When As2 Ba1 Pd2 (P4/mmm) is measured, a = 4.346, c = 5.758 Å (CeMg2Si2 type). According to GGA-PBEsol, tetragonal As2 Ba1 Pd2 (No. 123) has a lattice constant a of 4.342 Å, a lattice constant c of 5.609 Å, a density of 7.854 g/cm³ and a mean distance to the nearest neighbour of 2.727 Å. At the PET-MAD-S 1.6 (machine-learned potential) level, cubic Cd2 Li1 Pd1 (No. 225) (pressurized to 5 GPa) shows a bulk modulus of 100 GPa. According to GGA-PBE, tetragonal As2 Ga1 In3 P2 (No. 115) (+1.5% shear deformation between [100] and [001]) has an energy relative to the unstrained cell of 0.680 meV/atom and a shear stress of 0.565 GPa. According to GGA-PBEsol, WCoPtNi (Pmmm) has a density of states within about 0.2 eV of the Fermi level of 1.317 states/eV per atom. At the GGA-PBE level, a two-dimensional crystal of Nb1 O2 (uniaxial strain ε_xx = +0.8%, x ∥ shortest lattice vector) (remark: doubtful: the cells may differ in a second way, such as a distortion that only some of them made, so their differences needn't come from the stated change) shows a work function of 7.05 eV. At the GGA-PBE level, a two-dimensional crystal of As1 B1 shows an electron affinity of 4.16 eV. According to PBE+D3(BJ), monoclinic Mo2 Se1 Te7 W2 (No. 6) (biaxial ε_∥ = -2%, (001) plane) has a volume of 23.8 Å³ per atom. According to HSE06@PBE, tetragonal Ba2 Hf1 O6 Zr1 (No. 123) has a calculated band gap of 5.20 eV. According to PBE+D3(BJ), trigonal Ga4 S1 Se3 (No. 156) (+1.8% shear deformation between [11-20] and [0001]) has a hole mass (harmonic mean over directions) of 0.255 m_e, an energy relative to the unstrained cell of 0.258 meV/atom and a shear stress of 0.195 GPa. At the rigid-ion Morse (force field) level, orthorhombic Ca1 O6 Sr1 Zr2 (No. 44) shows a bulk modulus of 174 GPa. Measurements on GeTe (Fm-3m) find a volume of 26.81 Å³/atom (diffraction). At the GGA-PBE level, alpha-GeTe (No. 160) shows a volume of 27.9 Å³ per atom. At the GGA-PBEsol level, monoclinic Al1 In3 N4 (No. 7) shows a calculated smallest direct gap of 0.431 eV.